First-principles data

Q: What does PW91 give for orthorhombic FePtPdNi (Pmmm)?
A: The E$_{f}$ is -0.14 eV atom⁻¹.

Task: estimate the DFT-LDA result for Cd2AsCl (P3m1).
Answer: E$_{f}$ -0.37 eV atom⁻¹

Q: What does rev-vdW-DF2 give for trigonal SbBP$_{2}$ (P3m1)?
A: The E$_{f}$ is 0.25 eV atom⁻¹.

Task: estimate the r2SCAN meta-GGA result for tetragonal CePbCuO$_{4}$ (I4mm).
Answer: E$_{f}$ -2.11 eV atom⁻¹

Task: estimate the PW91 result for monoclinic TiV$_{2}$NbS$_{8}$ (Pm) (remark: doubtful: it includes the strain energy of another functional's geometry).
Answer: E$_{f}$ -0.82 eV atom⁻¹

Task: estimate the PET-OMAD-S (machine-learned potential) result for In2GaAlN4 (P3m1) (P3m1 order with 10% unlike pairs).
Answer: E$_{f}$ -0.44 eV atom⁻¹

Q: What does optB88-vdW give for hexagonal HfMoP (P$\bar{6}$2m) (remark: doubtful: it includes the strain energy of another functional's geometry)?
A: The E$_{f}$ is -0.92 eV atom⁻¹.

Task: estimate the DFT (PBE) result for Tl2ZnCl4 (P21).
Answer: E$_{f}$ -1.14 eV atom⁻¹

Task: estimate the DFT (PBEsol) result for tetragonal Pb$_{2}$TiNbO$_{6}$ (P4/mmm).
Answer: E$_{f}$ -2.27 eV atom⁻¹

Task: estimate the PBE+D4 result for willemite-II silicon nitride (I$\bar{4}$3d) (remark: doubtful: it includes the strain energy of another functional's geometry).
Answer: E$_{f}$ -1.14 eV atom⁻¹
As measured, Si3N4 (P63) has a formation enthalpy of -828 kJ/mol, or -1.226 eV/atom (powder, 298.15 K, fluorine combustion calorimetry).

Q: What does r2SCAN meta-GGA give for trigonal Co$_{3}$Ni$_{4}$Ge$_{4}$ (P3m1) (remark: doubtful: it includes the strain energy of another functional's geometry)?
A: The E$_{f}$ is -0.07 eV atom⁻¹.

Task: estimate the SevenNet-l3i5 (machine-learned potential) result for trigonal HgZnTe$_{2}$ (P3m1).
Answer: E$_{f}$ -0.30 eV atom⁻¹